DFT results

| Crystal | Space group | Case | Method | Result | experiment |
|---|---|---|---|---|---|
| zincite (ZnO) | - | (10-10) surface plane, 8.4 Å thick film | HSE06@PBE | VBM depth below vacuum 7.34 eV | ionisation energy 8 eV ((10-10) face) |
| HgTe | P3221 | (10-10) surface, 15.1 Å film | HSE06@PBE | electron affinity 4.14 eV | HgTe (F-43m): electron affinity 5.5 eV |
| SiO2 | #4 | (100) surface plane, 4.3 Å thick film | r²SCAN | electron affinity 2.36 eV | SiO2 (amorphous): electron affinity 0.9 eV (300 K, approximate) |
| chalcopyrite AgGaS2 | I-42d | - | PET-OMAD-S (machine-learned potential) | formation enthalpy -0.52 eV per atom | formation enthalpy -302.8 kJ/mol, or -0.7846 eV/atom (298 K, EMF) |
| Ba2SnO4 | - | (001) surface slab, about 13 Å thick, with lead in place of the outermost barium | GGA-PBEsol | VBM depth below vacuum 5.17 eV | - |
| Cu2As | #129 | - | GGA-PBEsol | cell parameter a 3.750 Å; length of lattice vector c 5.855 Å; mass density 8.147 g/cc; mean distance to the closest neighbouring atom 2.450 Å; minimum interatomic distance 2.410 Å | a = 3.788, c = 5.942 Å |
| cubic SrTiO3 | Pm-3m | neutral Li interstitial, 40-atom cell | GGA-PBE | calculated max. energy gap near EF 2.034 eV; calculated HOMO-LUMO energy gap ΔEHL 0.000 eV | undoped SrTiO3 (perovskite, Pm-3m): band gap 3.25 eV (indirect) |
| Na3InCo2O6 | #12 | - | PET-OMat-S (machine-learned potential) | transverse elastic wave velocity in the polycrystal 3.605 km/s; θD from elastic constants 539.1 K | - |